We ran r²SCAN on Ba2CdSe3 (Pnma) (on the lattice of Ba2CdS3) and found that its avg. NN distance rNN is 2.804 angstrom and its mean first-shell distance at the Se site is 2.612 angstrom.

We ran r²SCAN on Sr2CoBiO6 (strontium cobalt bismuth oxide) (No. 87) and found that its density of states within about 0.2 eV of the Fermi energy is 0.034 states/eV per atom, its spin polarization near EF is 57.04 % and its largest local spin magnetic moment μ_spin is 3.003 μ_B.

When S1 Se5 Zr3 (No. 8) is calculated with DFT-LDA, the cell volume per atom is 23.0 Å^3/atom.

We ran r²SCAN on Br1 Ca4 Cl1 H6 (No. 12) (+1.5% uniaxial strain along [010]) (remark: doubtful) and found that its electron band mass is 0.60 m_0.

When the Co-Pt compound CoPt4 (No. 166) (spins 120° spiral) is calculated with GGA-PBEsol, the avg. NN distance rNN is 2.636 angstrom.

When N2 O1 Zr2 (No. 139) (+2% biaxial strain in the (100) plane) is calculated with GGA-PBEsol, the calculated Eg^dir is 1.811 eV.

We ran GGA-PBEsol on Nb2VC (niobium vanadium carbide) (No. 194) and found that its cell volume per atom is 13.9 Å^3/atom.

We ran HSE on Sc3ZnO (scandium zinc oxide) (No. 63) and found that its formation energy from the elements is -1.43 eV atom⁻¹.

We ran OFR2 on the Ti-W-Rh compound Ti3W2Rh (No. 139) (I4/mmm order with 67% unlike pairs) (remark: doubtful: it includes the strain energy of another functional's geometry) and found that its formation energy from the elements is -0.26 eV atom⁻¹.

When HfNi6Ge6 (hafnium nickel germanide) (No. 191) (+1.5% biaxial strain in the (0001) plane, other dimensions held) is calculated with DFT-LDA, the density of states within about 0.4 eV of the Fermi energy is 0.601 states/eV per atom.

We ran HSE on Sr3CuPtO6 (C2/c) and found that its magnetic moment per atom is 0.09 μB per atom.

We ran AM05 on TiPtPb (F-43m) and found that its calculated band-gap energy is 0.73 eV.

We ran HSE on the Ti-Au-In compound Ti3Au2In (No. 123) (at 4 GPa) (remark: doubtful) and found that its magnetic moment per atom is 0.46 μB per atom.

We ran GGA-PBEsol on the Fe-Co-Pd compound FeCo9Pd2 (No. 156) and found that its magnetic moment per atom is 1.50 μB per atom.

We ran PET-OMat-S (machine-learned potential) on the Fe-Zn-Sn compound Fe2ZnSn4 (No. 166) (remark: not the ground state) and found that its formation energy from the elements is 0.11 eV atom⁻¹.

When PdPt4Ni3 (I4/mmm) (+1.5% biaxial strain in the (110) plane) is calculated with EAM (force field), the cell volume per atom is 13.4 Å^3/atom.

When the Ir-Au compound IrAu7 (No. 225) is calculated with MACE-MPA-0 (machine-learned potential), the formation energy from the elements is 0.16 eV atom⁻¹.

When GdNiO2 (gadolinium nickel oxide) (No. 123) (at 8 GPa) is calculated with GGA-PBEsol, the magnetic moment per atom is 1.73 μB per atom.

We ran GGA-PBEsol on the Pt-Au compound PtAu15 (No. 187) and found that its density of states within about 0.4 eV of the Fermi energy is 0.330 states/eV per atom.

We ran GW (G0W0@HSE06) on the Ti-Ru-Al compound TiRuAl2 (No. 216) (+2.25% biaxial strain in the (111) plane) and found that its calculated Eg^dir is 0.554 eV.

When 4H-SiC (P63mc) is calculated with r²SCAN, the calculated band-gap energy is 2.61 eV. Measurements on it find a band gap of 3.26 eV (4H polytype).

When Pt2Si3 (platinum silicide) (No. 194) (+3% biaxial strain in the (10-10) plane) is calculated with SevenNet-l3i5 (machine-learned potential), the E_strained − E_unstrained is 7.025 meV per atom and the mean in-plane stress (negative in compression) is 2.736 GPa.

When VFe2C (Pna21) (-1.5% uniaxial strain along [100]) is calculated with GGA-PBEsol, the unit-cell edge length a is 4.936 angstrom, the cell parameter along the b axis is 4.486 angstrom, the cell length c is 6.661 angstrom, the calculated density is 7.866 g/cm3, the avg. NN distance rNN is 1.969 angstrom and the distance from carbon to the closest atom in its first coordination shell is 1.918 angstrom.

We ran GGA-PBEsol on the Mo-Ru compound MoRu5 (No. 65) (at 6 GPa) (remark: doubtful: two programs disagree under PBEsol) and found that its optical constant k at λ = 589 nm is 5.387 and its optical constant k at λ = 193 nm is 2.624.